Calculated properties

Q: What does HSE06 give for KNaPH (P3m1, #156) (ε_[11-20] = +1.5%, uniaxial)?
A: The calculated electronic band gap is 1.8 eV.

Task: estimate the HSE06 result for InGaAlN3 (Pmm2) (Pmm2 order with 60% unlike pairs).
Answer: calculated electronic band gap 2.3 eV

Q: What does HSE12s+SOC give for PtPd2Au (P4/mmm) (+3% biaxial strain in the (001) plane)?
A: The density of states N(E) averaged over approximately E_F ± 0.2 eV is 0.802 states/eV per atom, the average Fermi velocity is 3.961 10⁵ m/s and the mean in-plane normal stress in the tension-positive convention is 2.395 GPa.

Q: What does N12 give for Al4Fe2IrRh (P4/mmm, #123) (lattice parameters set to Ti4Fe2IrRh values)?
A: The density of states N(E) averaged over approximately E_F ± 0.2 eV is 0.759 states/eV per atom and the highest spin magnetic moment among all atomic sites is 0.000 μ_B.

Q: What does HSE06 give for Sn3HgZn3S7 (R3m, #160)?
A: The calculated electronic band gap is 0.7 eV.

Task: estimate the HSE06+D3(BJ) result for selenium (C2/c, #15) (P = 4 GPa).
Answer: calculated electronic band gap 1.0 eV
In experiments on Se (grey selenium) at ambient pressure, the band gap is 1.8 eV (300 K).

Q: What does PBEsol give for TaNbAsO7F (Amm2, #38)?
A: The E_form is -2.3 eV atom⁻¹.

Q: What does r2SCAN+D3(BJ) give for CaS2 (P-3m1)?
A: The V/N is 23 Å3/atom.

Q: What does r²SCAN give for In4STe5 (C2/m, #12) (remark: doubtful: this method may have relaxed the cell to another structure than the given one)?
A: The V/N is 31 Å3/atom.

Task: estimate the r2SCAN+rVV10 result for CuAu-ordered Ga2PAs (+1% biaxial strain parallel to (001)).
Answer: V/N 22 Å3/atom

Task: estimate the HSE06 result for SnGe2C (P3m1, #156).
Answer: calculated electronic band gap 0.0 eV

Task: estimate the r²SCAN result for LaPt2Zn2 (P4/mmm, #123).
Answer: frequency of the lowest Γ-point optical mode (negative values denote imaginary frequencies) 69.30 cm-1

Task: estimate the RPA@PBEsol result for MnSi (Pm-3m) (remark: doubtful: it includes the strain energy of another functional's geometry).
Answer: E_form -0.2 eV atom⁻¹
Measurements on MnSi (P213) find a formation enthalpy of -58.62 kJ/mol.

Task: estimate the r²SCAN result for Ge3Se4 (C2/m, #12) (-0.8% biaxial strain parallel to (010)).
Answer: longest Se–neighbour distance in the first coordination sphere 2.839 Å and (010) out-of-plane strain 0.599 %

Task: estimate the r2SCAN+D3(BJ) result for C8H18N2O4 (C2/m, #12) (P = 1.5 GPa).
Answer: V/N 7 Å3/atom
In the lab, C8H18N2O4 (C2/m) at ambient pressure shows a volume of 8.38 Å³/atom (298 K, diffraction).

Task: estimate the TASK result for Li2MgSnSe4 (I-4, #82).
Answer: calculated direct band gap 3.093 eV
In experiments on Li2MgSnSe4 (orthorhombic diamond-like, Pmn21), the band gap is 2.62 eV (powder, 300 K, UV-vis-NIR diffuse reflectance).

Q: What does PBEsol give for FeIr2Co (Pmmn, #59) (-1% biaxial strain parallel to (001))?
A: The a is 4.116 Å, the b lattice parameter is 5.257 Å, the c is 4.465 Å, the ρ is 17.16 g/cm^3, the nearest-neighbor distance averaged over all atoms is 2.532 Å and the d_min(Fe–first shell) is 2.532 Å.

Task: estimate the SOGGA11-X result for HgMg7S6Se2 (P3m1, #156).
Answer: calculated direct band gap 4.282 eV and median of the energy distribution of optical transitions 9.811 eV

Task: estimate the GFN1-xTB (tight binding) result for Ru (Fm-3m).
Answer: bulk modulus B 216 GPa
Measurements on Ru (P63/mmc) find a bulk modulus of 320.8 GPa (298 K, isothermal).

Task: estimate the r²SCAN result for Mo2TiS6 (P-31m, #162) (remark: doubtful: it includes the strain energy of another functional's geometry).
Answer: E_form -0.9 eV atom⁻¹

Q: What does HSE06+D3(BJ) give for C8H7Cl4N2O2 (P21/m, #11) (P = 3 GPa)?
A: The density of states N(E) averaged over approximately E_F ± 0.4 eV is 0.029 states/eV per atom.

Task: estimate the SCAN result for BaCaRuInO6 (F-43m, #216) (lattice parameters set to BaCaRuAlO6 values).
Answer: net magnetization 0.3 μ_B/atom

Q: What does PET-OMat-S+D3(BJ) (machine-learned potential) give for HgMg4S5 (I-4, #82)?
A: The elastic modulus C44 is 25.44 GPa, the Poisson's ratio (Voigt–Reuss–Hill average) is 0.368, the longitudinal wave speed c_L in a polycrystal is 4.951 km/s, the polycrystalline transverse sound velocity is 2.262 km/s and the Debye temperature derived from elastic moduli is 267.3 K.

Q: What does MACE-MPA-0 (machine-learned potential) give for Pt2GaS3 (Cm, #8)?
A: The Hill shear modulus is 28.13 GPa, the E_VRH is 77.32 GPa, the Poisson's ratio (Voigt–Reuss–Hill average) is 0.374, the longitudinal wave speed c_L in a polycrystal is 4.152 km/s, the polycrystalline transverse sound velocity is 1.860 km/s and the Debye temperature derived from elastic moduli is 234.4 K.

Task: estimate the HSE06 result for Sc2ZrO (P63/mmc).
Answer: calculated electronic band gap 0.0 eV

Q: What does PBEsol give for CdZn3O4 (R-3m, #166)?
A: The frequency of the lowest Γ-point optical mode (negative values denote imaginary frequencies) is 79.36 cm-1, the E_onset (α = 10 μm⁻¹) is 2.500 eV, the reflectance R at λ = 589 nm is 21.07 %, the refractive index at 589 nm is 2.654, the extinction coefficient k at 589 nm is 0.315 and the refractive index at 193 nm is 2.253.

Q: What does MACE-MPA-0 (machine-learned potential) give for K4NiPdTe4 (C2/m, #12)?
A: The V/N is 33 Å3/atom.

Q: What does HSE06 give for CaSnSb2O8 (C2/m)?
A: The calculated electronic band gap is 2.5 eV.

Task: estimate the r2SCANh result for zinc blende indium phosphide (+4.5% [001]/[110] shear strain).
Answer: calculated direct band gap 1.403 eV, energy difference ΔE with respect to the unstrained lattice 7.842 meV/atom and shear stress 2.172 GPa
Experiment gives unstrained InP (cubic (-43m), F-43m) a band gap of 1.35 eV.

Task: estimate the HSE06 result for Na3TeF (Pm-3m) (+0.5% biaxial strain in the (001) plane).
Answer: V/N 21 Å3/atom

Task: estimate the r2SCAN+D3(BJ) result for C8H20Cu2I2N4S4 (P-1, #2).
Answer: a 7.372 Å, b lattice parameter 7.934 Å, c 9.261 Å, ρ 2.346 g/cm^3, nearest-neighbor distance averaged over all atoms 1.286 Å and d_min(I–first shell) 2.633 Å
When it is measured, a = 7.429, b = 8.076, c = 9.614 Å (single crystal, 296 K, single-crystal X-ray diffraction, on the paper's own axes).

Task: estimate the r2SCAN+D3(BJ) result for 6R-tantalum disulfide (ε_[1-100] = -0.8%, uniaxial).
Answer: average transverse strain 0.161 %